{"compound": "TiGeO4", "space_group": "Pmn21", "system": "(100) surface, 5.8 Å film", "method": "HSEsol", "computed Eg^dir [eV]": 4.589}
{"compound": "hcp metallic silver", "space_group": "P6_3/mmc", "system": "(0001) surface plane, 7.1 Å slab", "method": "r2SCAN meta-GGA", "remark": "doubtful: the k-mesh, or the interpolation on it, may be too coarse", "workfunction [eV]": 4.43, "experiment": "Ag (Fm-3m): work function 4.74 eV"}
{"compound": "monoclinic SnGe3O8", "space_group": "P2", "method": "rigid-ion Morse (force field)", "atomic volume [Å³ per atom]": 9.9}
{"compound": "NaCl-type calcium monosulfide", "method": "GGA-PBEsol", "cell length a [Å]": 5.633, "crystallographic density Dx [g/cc]": 2.681, "mean nearest-neighbour (NN) spacing [Å]": 2.817, "min. internuclear distance [Å]": 2.817, "experiment": "a = 5.69 Å (powder, X-ray diffraction), density 2.602 g/cm³ (rock salt, 298 K, X-ray density)"}
{"compound": "monoclinic TiSn3S4Te4", "space_group": "C2/m", "method": "TPSS", "remark": "doubtful: it includes the strain energy of another functional's geometry", "heat of formation [eV atom⁻¹]": -0.44}
{"compound": "trigonal In2AlP2As", "space_group": "P3m1", "system": "selenium-on-phosphorus substitution (next to 3 Al and 1 In), 1/8 substitution", "method": "RPBE+D3", "remark": "doubtful: it includes the strain energy of another functional's geometry", "substitution energy [eV]": 0.34}
{"compound": "tetragonal cerium iron cobalt phosphide CeFeCoP2", "space_group": "I-4m2", "system": "(100) surface plane, 3.7 Å slab", "method": "GGA-PBEsol", "remark": "doubtful", "workfunction [eV]": 4.44}
{"compound": "rhombohedral mercury zinc sulfide HgZnS2", "space_group": "R3m", "system": "(11-20) surface plane, 4.0 Å slab", "method": "AM05", "E_vac − E_CBM [eV]": 3.41}
{"compound": "rhombohedral titanium oxide Ti3O2", "space_group": "R-3c", "system": "(10-11) surface plane, 4.2 Å slab", "method": "GGA-PBE", "workfunction [eV]": 2.87}
{"compound": "orthorhombic ruthenium diboride", "system": "neutral boron self-interstitial, 24-atom host supercell, B-rich regime", "method": "r2SCAN meta-GGA", "energy of formation [eV]": 3.14}
{"compound": "trigonal TaSiC2", "space_group": "P3m1", "system": "indium-on-silicon substitution (site 2 of 3), 1/12 substitution", "method": "BLYP", "remark": "doubtful: it includes the strain energy of another functional's geometry", "substitution energy [eV]": 2.50}
{"compound": "tetragonal cobalt nickel silicide CoNiSi4", "space_group": "I4_1/amd", "system": "(110) surface plane, 3.8 Å slab", "method": "DFT-LDA", "workfunction [eV]": 4.85}
{"compound": "rhombohedral indium gallium sulfide InGaS2", "space_group": "R3m", "method": "PBE+D3(BJ)", "atomic volume [Å³ per atom]": 23.7}
{"compound": "Sn4S7Se", "space_group": "R3m", "system": "As substituting for S (site 2 of 3), 7.14% As", "method": "HSE06 hybrid DFT", "remark": "doubtful: the k-mesh, or the interpolation on it, may be too coarse", "cell spin magnetic moment [Bohr magnetons]": 0.500, "maximum local spin moment [Bohr magnetons]": 0.149}
{"compound": "monoclinic In2Ga3AsSb4", "space_group": "Cm", "system": "germanium-on-indium substitution (next to 2 As and 2 Sb), doped with 25% germanium", "method": "r2SCAN meta-GGA", "cell length a [Å]": 14.51, "b lattice parameter [Å]": 4.413, "c-axis length [Å]": 10.70, "doped-site bond distance d_avg, averaged over the 4 nearest neighbours [Å]": 2.652, "change in cell volume per atom [%]": -0.501}
{"compound": "beta-beryllium monoxide", "system": "(001) surface plane, 9.4 Å slab", "method": "RPBE+D3", "E_vac − E_CBM [eV]": 0.52, "experiment": "BeO (P63mc): electron affinity 1.5 eV"}